DFT results

Task: estimate the PBE+D3(BJ) result for tetragonal PbFBr (P4/nmm, No. 129).
Answer: V/N 22.6 A^3/atom
In the lab, it shows a volume of 22.10 Å³/atom (diffraction).

Task: estimate the EAM (force field) result for cubic AlPtMo<sub>6</sub> (Pm-3, No. 200) (-0.8% (110) biaxial strain).
Answer: V/N 16.1 A^3/atom

Task: estimate the PET-MAD-S 1.6 (machine-learned potential) result for hexagonal CdCu<sub>2</sub> (P6<sub>3</sub>/mmc, No. 194).
Answer: V/N 14.3 A^3/atom

Task: estimate the DFT-PBE result for monoclinic NbTaNa<sub>2</sub>O<sub>6</sub> (C2, No. 5).
Answer: V/N 14.0 A^3/atom

Task: estimate the DFT-PBEsol result for rhombohedral Be<sub>2</sub>CsBO<sub>3</sub>F<sub>2</sub> (R32, No. 155) (under 5 GPa pressure).
Answer: V/N 12.1 A^3/atom
Measurements on Be2CsBO3F2 (R32) at ambient pressure find a volume of 13.58 Å³/atom (293 K, diffraction).

Q: What does DFT-PBE give for Li3Al3N2F6 (P-4m2) (at 8 GPa)?
A: The V/N is 8.7 A^3/atom.

Q: What does Stillinger-Weber (force field) give for trigonal ordered ZnS<sub>0.625</sub>Se<sub>0.375</sub> (P3m1, No. 156)?
A: The V/N is 21.0 A^3/atom.

Q: What does DFT-PBE give for RbBe2BO3F2 (R32)?
A: The V/N is 13.2 A^3/atom.
Experimentally, it has a volume of 12.53 Å³/atom (293 K, diffraction).

Task: estimate the DFT-PBEsol result for Bi4PO4Cl (C2/m).
Answer: V/N 18.2 A^3/atom

Task: estimate the DFT-PBE result for tetragonal HgNi<sub>2</sub>Si (P4/mmm, No. 123) (under 16 GPa pressure).
Answer: V/N 12.4 A^3/atom

Task: estimate the DFT-PBEsol result for tetragonal VTi<sub>2</sub>HfO<sub>8</sub> (P-4m2, No. 115) (+3.6% (001) biaxial strain).
Answer: V/N 12.1 A^3/atom

Task: estimate the DFT-PBE result for orthorhombic NiPdGeSi (Pmn2<sub>1</sub>, No. 31).
Answer: V/N 14.5 A^3/atom

Task: estimate the DFT (r2SCAN) result for AuCu3-type In<sub>3</sub>Sc (Pm-3m, No. 221).
Answer: V/N 22.5 A^3/atom
Measurements on In3Sc (Pm-3m) find a volume of 22.18 Å³/atom (diffraction).

Task: estimate the r²SCAN+rVV10 result for CdI2-type MgI<sub>2</sub>.
Answer: V/N 34.3 A^3/atom
In experiments on it, the volume is 34.18 Å³/atom (150 K, diffraction).

Q: What does PET-MAD-S 1.6 (machine-learned potential) give for trigonal ordered HgSe<sub>0.5</sub>Te<sub>0.5</sub> (P3m1, No. 156)?
A: The V/N is 32.7 A^3/atom.

Q: What does DFT-PBEsol give for Mg4SSe3 (P-6m2)?
A: The V/N is 23.5 A^3/atom.

Task: estimate the DFT-PBEsol result for cubic perovskite CdKF<sub>3</sub>.
Answer: V/N 17.0 A^3/atom
Measurements on CdKF3 (Pnma) find a volume of 16.13 Å³/atom (diffraction).

Task: estimate the DFT-PBEsol result for Ce2YScO6 (P3m1).
Answer: V/N 13.5 A^3/atom

Q: What does MACE-MPA-0+D3(BJ) (machine-learned potential) give for NaCl (P63/mmc)?
A: The V/N is 26.9 A^3/atom.
Experimentally, NaCl (Fm-3m) has a volume of 22.19 Å³/atom (diffraction).

Q: What does PBE+D3(BJ) give for AlN (Fm-3m)?
A: The V/N is 8.2 A^3/atom.
In the lab, AlN (P63mc) shows a volume of 10.43 Å³/atom (diffraction).

Q: What does DFT (LDA) give for monoclinic TaLi<sub>5</sub>O<sub>5</sub> (C2/m, No. 12)?
A: The V/N is 9.4 A^3/atom.

Task: estimate the PET-OMAD-S (machine-learned potential) result for W2AuAl5 (P4/mmm).
Answer: V/N 15.3 A^3/atom

Task: estimate the DFT-PBE result for NiPd2In (F-43m) (at 2 GPa).
Answer: V/N 15.4 A^3/atom

Q: What does r²SCAN+D3(BJ) give for tetragonal PbF<sub>4</sub> (I4/mmm, No. 139) (under 2 GPa pressure)?
A: The V/N is 13.6 A^3/atom.
In the lab, PbF4 (I4/mmm) at ambient pressure shows a volume of 14.48 Å³/atom (diffraction).